## BaAgF5 (space group P-1)
vdW-DF2 results
remark: doubtful
electron effective mass m*: 3.78 m_e

## BeZnSn2As4 (space group I-4)
r2SCAN results
electron effective mass m*: 0.07 m_e

## Ga4B2N4AsP (space group Cm)
PBEsol results
remark: doubtful
electron effective mass m*: 0.21 m_e

## KAlS2 (space group C2/c)
MVS results
electron effective mass m*: 0.38 m_e

## MoSeTe (space group P6_3mc), 2D sheet, 1 layer
LDA results
remark: doubtful
electron effective mass m*: 0.64 m_e

## CsRb4CuSb2 (space group R-3m)
PBEsol results
electron effective mass m*: 0.18 m_e

## HgTlInPbBr4 (space group Cm)
MS0 results
electron effective mass m*: 0.40 m_e

## SnAt2 (space group P6_3mc), 2D sheet, 3 layers
rVV10 results
electron effective mass m*: 0.17 m_e

## NaCdPS4 (space group I-4)
LDA results
electron effective mass m*: 0.39 m_e

## BiSbOS2 (space group Cmc21)
PBEsol results
electron effective mass m*: 0.61 m_e

## bismuth oxyselenide (Bi2O2Se) (space group C2/c)
vdW-DF2 results
electron effective mass m*: 0.35 m_e
observed: Bi2O2Se (I4/mmm): electron mass = 0.13 m_e (in the basal plane, Shubnikov-de Haas oscillations)

## Rb2MgCl2Br2 (space group I4/mmm)
r2SCAN results
electron effective mass m*: 0.38 m_e